First-principles data

| Compound | Symmetry | Theory | Volume [Å³/atom] | experiment |
|---|---|---|---|---|
| monoclinic Na3PaU2Se6 | C2/m, No. 12 | r²SCAN+rVV10 | 26 | - |
| LuFe4Ge2 | Pnnm | r2SCAN | 15 | - |
| monoclinic NaLi2Nb3N6 | C2/m, No. 12 | r2SCAN | 11 | - |
| C20H30N10P2PtS2 | P-1 | r²SCAN+rVV10 | 9 | - |
| Li3Fe(BO3)2 | P-1 | r²SCAN+U | 10 | - |
| pseudobrookite Fe2TiO5 | - | r²SCAN+U | 11 | volume = 11.32 Å³/atom (diffraction) |
| SrAuF6 | P-1 | r2SCAN | 13 | - |
| trigonal Ba7Al13 | P-3m1, No. 164 | r2SCAN | 27 | volume = 27.82 Å³/atom (293 K, diffraction) |
| HgPu(PO4)2 | C2/m | r²SCAN+U | 16 | - |
| tetragonal MgAu6 | P4/mmm, No. 123 | r2SCAN | 19 | - |
| hexagonal Zr3Pd2ZnAl3 | P-62m, No. 189 | r2SCAN | 18 | - |
| monoclinic C20H12CuN2O4 | C2/c, No. 15 | r²SCAN+rVV10 | 11 | - |
| tetragonal MoCrPd6 | P4/mmm, No. 123 | r2SCAN | 15 | - |
| rhombohedral SrNb2V2O11 | R-3m, No. 166 | r2SCAN | 15 | - |
| rhombohedral CsPb2O4 | R3m, No. 160 | r2SCAN | 20 | - |
| cubic Ta4Ir2N | Fd-3m, No. 227 | r2SCAN | 15 | - |
| Sr2RhGa7 | P-4m2 | r2SCAN | 20 | - |
| triclinic YbVO3 | P-1, No. 2 | r²SCAN+U | 11 | YbVO3 (Pnma): volume = 10.99 Å³/atom (diffraction) |
| Rb6HBr3F2 | C2/m | r²SCAN+rVV10 | 31 | - |
| orthorhombic CuNiGeS4 | Imma, No. 74 | r2SCAN | 17 | - |
| orthorhombic La3NiSn7 | Amm2, No. 38 | r2SCAN | 27 | - |
| tetragonal VCrPd4 | P4/mmm, No. 123 | r2SCAN | 14 | - |
| Sr2PtIrO6 | C2/m | r2SCAN | 14 | - |
| Sc4Zr | I4/m | r2SCAN | 24 | - |